Ag3PS4 (silver orthothiophosphate) in No. 31 ((100) biaxial strain, ε = -1%) was studied in r²SCAN, where its calculated band gap equals 1.60 eV. When unstrained Ag3PS4 (Pmn21) is measured, the band gap is 2.43 eV (powder, diffuse reflectance). Within GGA-PBEsol, BaPb2S3 in Immm is found to have a bulk modulus of 55 GPa. Within BEEF-vdW, VP (vanadium monophosphide) in No. 109 (same cell size and shape as WP) (remark: without LO-TO splitting) is found to have a top optical phonon of 352 cm-1. La2Pt4ZnAg3 in No. 21 was studied in r²SCAN (remark: without LO-TO splitting), where its top optical phonon equals 182 cm-1. Within r2SCAN+rVV10+SOC, ZrPtS3Te in No. 156 (+1% biaxial (0001) strain at constant perpendicular cell length) is found to have a calculated band gap of 0.25 eV. RhNi2Ag3 in No. 123 was studied in PBEsol+DMFT, where its calculated band gap equals 0.00 eV. Within HSE06+D3(BJ), CuAlSe2 (copper aluminum selenide) in No. 6 (P = 0.5 GPa) is found to have a lowest optical phonon at the zone centre (negative if imaginary) of 75.79 cm⁻¹. Sc2RuPd in P4/mmm was studied in optB88-vdW, where its calculated band gap equals 0.00 eV.